DFT results

* Ru2AuAl3 [Cmmm, no. 65]: GGA-PBEsol density of states N(E) averaged over approximately E_F ± 0.2 eV 0.206 states/eV per atom
* InAuI2 [C2/m, no. 12], +1% uniaxial strain along [100], other dimensions held: TPSS computed E_g^dir 1.302 eV
* LiCu2SbS4 [I-42m]: SevenNet-0 (machine-learned potential) C44 17.86 GPa, Poisson's ratio (Voigt–Reuss–Hill average) 0.363, polycrystalline longitudinal elastic wave velocity v_l 4.177 km s⁻¹, shear sound speed (polycrystalline) 1.939 km s⁻¹, Debye temperature (elastic) 237.8 K
* 3R-MoS2 [R3m], +2.4% shear strain between [1-100] and [0001]: GFN1-xTB (tight binding) (remark: doubtful: it relaxed to a cell whose proportions differ from the given one's by over 8%) computed E_gap 1.0 eV
* YFe2Ge2 [I4/mmm, no. 139]: r2SCAN+SOC density of states N(E) averaged over approximately E_F ± 0.4 eV 0.641 states/eV per atom, largest atomic spin magnetic moment 2.381 Bohr magnetons, maximum absolute site-resolved orbital moment m_orb 0.057 Bohr magnetons
* Cs2NiF5 [P4/mmm, no. 123], -2.4% uniaxial strain along [001]: r²SCAN average volume per atom 21 Å3/atom
* TeO2 [Fdd2, no. 43], -1% uniaxial strain along [010]: HSE06 computed E_g^dir 5.367 eV, strain-induced change in total energy 0.613 meV per atom, stress along the uniaxial loading direction (positive for tension) -1.174 GPa; vs experiment: unstrained TeO2 (alpha-TeO2 (paratellurite), P41212): smallest direct gap = 3.79 eV (powder, diffuse reflectance spectroscopy)
* Ga2AlB2P5 [R3m, no. 160]: PET-OMat-S (machine-learned potential) incompressibility 99 GPa
* Pd5SnSe2 [I4/mmm, no. 139]: HSE06+D3(BJ) C33 91.73 GPa, C44 54.51 GPa, Poisson's ratio (Voigt–Reuss–Hill average) 0.279
* Pd2NiRu5 [I4/mmm, no. 139]: MS0 (remark: doubtful: it includes the strain energy of another functional's geometry) formation energy 0.2 eV/atom
* Zn2SnSiAs4 [I-42m, no. 121], at 1 GPa: r²SCAN (remark: without LO-TO splitting) highest Γ-point phonon frequency 415 1/cm
* Cs4SnPbSb4 [I222]: GGA-PBEsol (remark: doubtful: the gap is so narrow that the bands may be inverted) conduction-band effective mass 2.00 m0
* VCo3Zn2 [P4/mmm]: HSEsol average volume per atom 11 Å3/atom
* GaAl3B2P6 [P3m1, no. 156]: r²SCAN (remark: doubtful) κ_L along the c axis at 300 K 15.33 W m-1 K-1
* Pt2Fe5Pd [I4/mmm]: TPSS (remark: doubtful: it includes the strain energy of another functional's geometry) energy of mixing ΔE_mix (reference states: PtPd3 and PtFe3, both in space group Pm-3m) -36.88 meV per atom
* K4Na2PSb [P-6m2, no. 187]: HISS Debye temperature (elastic) 227.3 K
* Cs2CoS2F [P-3m1], +2.25% uniaxial strain along [0001]: r²SCAN strain-induced change in total energy 3.206 meV per atom, stress along the uniaxial loading direction (positive for tension) 2.073 GPa
* Al4P3As [I-42m, no. 121]: HSE06 computed E_g^dir 2.227 eV
* Zn3S2Se [I-4m2, no. 119], -1.5% biaxial strain in the (100) plane: GGA-PBEsol strain-induced change in total energy 4.677 meV per atom, average in-plane stress (tensile positive) -2.100 GPa
* Zr2CrMn2Fe [C2/m, no. 12]: r²SCAN (remark: doubtful) lowest zone-center optical phonon frequency (negative if imaginary) 148.4 1/cm
* Au2AsPO8 [C2, no. 5], +1.2% uniaxial strain along [010]: r²SCAN length of lattice vector c 7.796 angstrom, crystal density 5.873 g/cm^3
* Ra2SrWO6 [C2/m, no. 12]: PET-MAD-S 1.6 (machine-learned potential) lowest zone-center optical phonon frequency (negative if imaginary) -31.83 1/cm
* In3Al2P5 [I-4m2, no. 119], -2% biaxial strain in the (001) plane: GGA-PBEsol average volume per atom 23 Å3/atom
* Li3MoO3F3 [R3]: PBE0-1/3 computed E_g^dir 7.284 eV
* Na2ZnGeCl6 [R3, no. 146]: r²SCAN static dielectric constant ε_0 7
* VFe2Ni [P4/mmm, no. 123], at 2.5 GPa: GGA-PBEsol (remark: doubtful) average volume per atom 11 Å3/atom
* InAlSb2 [P-4m2], +1.6% biaxial strain in the (001) plane: GGA-PBEsol strain-induced change in total energy 3.381 meV per atom, average in-plane stress (tensile positive) 1.048 GPa
* GeSi7 [P-4m2, no. 115]: r²SCAN lattice parameter a 3.864 angstrom, length of lattice vector c 10.93 angstrom, crystal density 2.739 g/cm^3, average distance from each atom to its closest neighbor 2.362 angstrom
* Mg2Rh3In [Cmmm, no. 65]: HSE06 (remark: without LO-TO splitting) highest Γ-point phonon frequency 309 1/cm
* AgCu2Bi [Pmmn]: GGA-PBEsol average volume per atom 17 Å3/atom
* PdIn [P6/mmm, no. 191]: r²SCAN intrinsic resistivity at 300 K 11 μΩ-cm
* NaLuO2 [P6_3/mmc, no. 194], -1% uniaxial strain along [1-100]: HSE06 computed E_g^dir 5.349 eV